Calculations on CH7N7O4 (Pc, monoclinic) ((001) biaxial strain, ε = -3%) with r2SCAN+D4 (remark: doubtful) yield a harmonic mean of the directional hole effective masses of 3.971 m0.

With PET-MAD-S 1.6+D3(BJ) (machine-learned potential), we obtain for ZrPt2Se6 (C2/m) a Voigt–Reuss–Hill shear modulus of 20.65 GPa, an E_VRH of 52.37 GPa and a Poisson's ratio (Voigt–Reuss–Hill average) of 0.268.

With rVV10, we obtain for C9H8BrNTe (P-1, triclinic) a ΔHf of 0.04 eV per atom.

Calculations on Ca3SiO (Imma) (+2% uniaxial strain along [100]) with PBEsol yield an E(ε) − E(0) of 2.887 meV per atom and a σ (uniaxial, tension positive) of 2.364 GPa.

With rMS-RPBEl, we obtain for MnCo2Pt8 (C2/m, monoclinic) ((100) biaxial strain, ε = -3%) a magnetization M of 0.86 μ_B/atom.

Calculations on SrNiBr6 (R-3, rhombohedral) with TPSS (remark: doubtful: it includes the strain energy of another functional's geometry) yield a ΔHf of -0.90 eV per atom.

With r²SCAN, we obtain for Bi2Sb4SeTe8 (Cm, monoclinic) a calculated Eg^dir of 0.471 eV.

Calculations on VFe2Pt2 (C2/m, monoclinic) with r²SCAN (remark: doubtful) yield an electronic DOS in a window of about ±0.2 eV centered on the Fermi energy of 0.668 states/eV per atom, a spin polarization P close to the Fermi level of -22.18 % and a largest local spin magnetic moment μ_spin of 3.003 Bohr magnetons.

With r2SCAN+rVV10, we obtain for GaSbSe (Cm) (at 2 GPa) a lattice parameter a of 15.05 Å, a unit-cell parameter b of 3.861 Å, a cell parameter along the c axis of 6.187 Å, a ρ of 5.455 g cm⁻³, a mean nearest-neighbour distance of 2.492 Å and a distance from selenium to the closest atom in its first coordination shell of 2.426 Å.

With r²SCAN, we obtain for Zr3W3C5 (Cm, monoclinic) an average volume per atom of 12.6 Å3/atom.

Calculations on Co2NiAl (Fm-3m, cubic) (uniaxial strain ε = -1.6% along [111]) with SCAN yield an electronic DOS in a window of about ±0.2 eV centered on the Fermi energy of 0.309 states/eV per atom, an average Fermi velocity of 5.247 10⁵ m/s, a spin polarization P close to the Fermi level of 26.20 % and a largest local spin magnetic moment μ_spin of 1.238 Bohr magnetons.

Calculations on Ga5B2N5P2 (R3m, rhombohedral) (cell parameters taken from Al5B2N5P2) with r2SCAN+rVV10 yield an electronic DOS in a window of about ±0.4 eV centered on the Fermi energy of 0.216 states/eV per atom.

With MACE-MPA-0 (machine-learned potential), we obtain for BaAg2PbSSe3 (Cm, monoclinic) an average volume per atom of 28.4 Å3/atom.

With r²SCAN, we obtain for BaSr2CaMg4Co4Cd8 (I4/mmm) a ρ of 5.419 g cm⁻³, a mean nearest-neighbour distance of 2.659 Å, a lattice parameter a of 7.098 Å, a cell parameter along the c axis of 19.28 Å and an average Cd-site bond length (2 nearest neighbors) of 2.519 Å.

Calculations on V2Ir3Zn (P4/mmm, tetragonal) with PET-OMat-S (machine-learned potential) yield a ΔHf of -0.44 eV per atom.

Calculations on LaAgIn5 (P4/mmm, tetragonal) with SevenNet-0 (machine-learned potential) yield a compression modulus of 45 GPa.

With PET-OMat-S (machine-learned potential), we obtain for CaBeZn2S4 (I-42m) a ΔHf of -1.10 eV per atom.

With HSE06, we obtain for La2Au4AgSn3 (P-4m2, tetragonal) an electronic DOS in a window of about ±0.2 eV centered on the Fermi energy of 0.409 states/eV per atom.

As measured, unstrained LiNbO3 (R3c) has an optical gap of 3.81 eV (optical absorption). Calculations on ilmenite-type LiNbO3 (R-3) (+5.4% shear strain between [1-100] and [0001]) with HSE06 yield a calculated bandgap of 5.58 eV.

Calculations on La8Zn6AlTl (Fmm2, orthorhombic) with PBEsol yield a calculated bandgap of 0.00 eV.

Measurements on As2Te3 (C2/m) find a formation enthalpy of -0.0781 eV/atom (298 K). Calculations on As2Te3 (R-3c, rhombohedral) with r²SCAN yield a ΔHf of 0.14 eV per atom.

Calculations on BaCaSeTe (R3m, rhombohedral) with r²SCAN yield an effective mass of electrons of 0.40 m0.

With PET-OMat-S (machine-learned potential), we obtain for Ca2Ni3PdGe2P2 (C2, monoclinic) an average volume per atom of 16.2 Å3/atom.

Calculations on K2TiN2 (P-3m1, trigonal) with LDA yield an average volume per atom of 17.1 Å3/atom.